| compound | space group | case | observed | theory | remark | result |
|---|---|---|---|---|---|---|
| FeAl3 | P42/mnm | (001) surface, 9.4 Å film | - | WC | doubtful: it includes the strain energy of another functional's geometry | specific surface energy 2.31 J/m² |
| CsSrBi | P4/nmm | (101) surface, 9.6 Å film | - | r²SCAN | - | specific surface energy 0.31 J/m² |
| orthorhombic Mn2PtPd(110) surface | Pmmm | film 4.4 angstroms in thickness | - | PBEsol | not the ground state | N(E) within ~0.2 eV of E_F 0.462 states/eV per atom; degree of spin polarisation around E_F -13.85 % |
| HfTi3In2Al2 | I4mm | - | - | r²SCAN | - | cell volume per atom 18.1 Å^3/atom |
| monoclinic Hf3TaS2Te6 | P2/m | - | - | r2SCAN+D3(BJ) | - | cell volume per atom 28.0 Å^3/atom |
| hexagonal Hf6AgSb2(10-10) surface | P-62m | film 13.3 angstroms in thickness | - | HSE12s | - | N(E) within ~0.2 eV of E_F 0.680 states/eV per atom |
| AlB2-type NbB2 | P6/mmm | - | - | r²SCAN | - | N(E) within ~0.4 eV of E_F 0.334 states/eV per atom |
| rhombohedral Sc4Rh2Ga | R-3m | - | - | PBEsol | - | min. optical phonon freq. at Γ (imag. as negative) 91.50 cm⁻¹ |
| tetragonal Nb3Cu2 | I4/mmm | W atom occupying a Nb lattice site (next to 2 Cu and 12 Nb), substituted fraction x = 1/15 | - | rMS-RPBEl | - | N(E) within ~0.4 eV of E_F 0.582 states/eV per atom |
| orthorhombic antiperovskite Sr3SiO(001) surface | - | film 10.6 angstroms in thickness | bulk Sr3SiO (Pnma): band gap = 0.84 eV (powder, diffuse reflectance) | PBEsol | - | computed E_g^dir 0.157 eV |
| orthorhombic NaAlF4(110) surface | Cmcm | film 10.6 angstroms in thickness | - | HSE06 | - | E_vac − E_VBM 9.66 eV |
| LaSc2Al2 | P4/mbm | (100) surface, 4.3 Å film | - | GAM | doubtful: it includes the strain energy of another functional's geometry | specific surface energy 1.67 J/m² |
| cubic NaLi2Sb | Fm-3m | neutral Sb vacancy defect, calculated in a cell of 32 atoms | - | MS0 | doubtful: the cell isn't fully relaxed | net spin magnetization integrated over the cell 0.854 μB; max. atomic spin moment m_s 0.013 μB |
| rhombohedral ordered OsSi0.75Ge0.25 | R3 | - | - | r²SCAN | - | lowest photon energy hν with α ≥ 10 μm⁻¹ 1.173 eV; optical reflectance for 589 nm light 47.12 %; refractive index n (λ = 589 nm) 4.662; imaginary part of the refractive index at 589 nm 1.791; refractive index n (λ = 193 nm) 3.286; imaginary part of the refractive index at 193 nm 2.320 |
| monoclinic AgAlSTe | Cc | - | - | PET-OMat-S (machine-learned potential) | - | K_0 50 GPa |
| orthorhombic CdHg2S3 | Imm2 | - | - | PBEsol | - | formation energy -0.35 eV atom⁻¹ |
| In3Ga2P5 | C2 | - | - | PBEsol | - | effective mass of electrons 0.07 m_e |
| monoclinic SnZnO2(010) surface | Pm | film 5.1 angstroms in thickness | - | r²SCAN | - | E_vac − E_VBM 5.18 eV |
| cubic K2NbRuO6 | Fm-3m | S atom occupying an O lattice site, substituted fraction x = 1/24 | - | SG4 | - | N(E) within ~0.4 eV of E_F 0.481 states/eV per atom |
| tetragonal HfIr5Al4(110) surface | P4/mmm | film 8.4 angstroms in thickness | - | HSE06 | doubtful: it includes the strain energy of another functional's geometry | specific surface energy 2.56 J/m² |
| Cd2HgZnTe4 | Amm2 | Cu substituting for Zn, 1 in 4 | - | r2SCAN+D3(BJ)-ATM | doubtful | substitution energy E_sub 1.27 eV |
| Ge2SeTe | R3m | sheet, 1 layer | - | HSEsol | - | computed bandgap 1.00 eV |
| KSrNb2O6F | Immm | neutral Nb vacancy, 44-atom cell | - | r²SCAN | - | computed largest energy gap near the Fermi level 1.228 eV; computed E_gap (HOMO-LUMO) 1.228 eV |
| TaCo6Si6 | P6/mmm | (10-11) surface, 3.6 Å film | - | PET-OMat-S (machine-learned potential) | - | specific surface energy 1.84 J/m² |
| TlCuTiTe3 | P21/m | (010) surface, 3.9 Å film | - | PBEsol | - | computed bandgap 0.84 eV |
| Ca2Ir4Ga3Sn | P-4m2 | neutral Ga vacancy (5-fold site), 30-atom cell | - | PBEsol | - | N(E) within ~0.4 eV of E_F 0.521 states/eV per atom |
| orthorhombic TlHgAsS3 | Cmce | Cd atom occupying a Tl lattice site, x_Cd = 12.5% | - | PBEsol | - | computed largest energy gap near the Fermi level 0.822 eV; computed E_gap (HOMO-LUMO) 0.000 eV |
| rhombohedral ordered In0.25Ga0.75P0.5Sb0.5 | R3m | neutral Sb vacancy defect (next to 1 Ga and 3 In), calculated in a cell of 32 atoms | - | PBEsol | doubtful: the moment doesn't fit the electron count, so bands are partly filled on this k-mesh | computed E_gap (HOMO-LUMO) 0.000 eV |
| Na2Li2PbSb2 | R-3m | (0001) surface, 8.4 Å film | - | TASK | - | E_vac − E_VBM 2.15 eV |
| orthorhombic Sr2MgRh4As3 | C222 | Al atom occupying an As lattice site (4-fold site), substituted fraction x = 1/9 | - | HSE06 | - | substitution energy E_sub 0.30 eV |
| tetragonal YTi2S4I(101) surface | P4/mmm | film 8.3 angstroms in thickness | - | r²SCAN | doubtful: the cells may differ in a second way, such as a distortion that only some of them made, so their differences needn't come from the stated change | mean distance to the closest neighbouring atom 2.424 Å; film thickness t from the outermost nuclear positions 6.548 Å; separation of the closest pair of atoms 2.302 Å |
| hexagonal YAlCO(11-20) surface | P6_3mc | film 8.6 angstroms in thickness | - | BEEF-vdW | - | electron affinity χ 2.45 eV |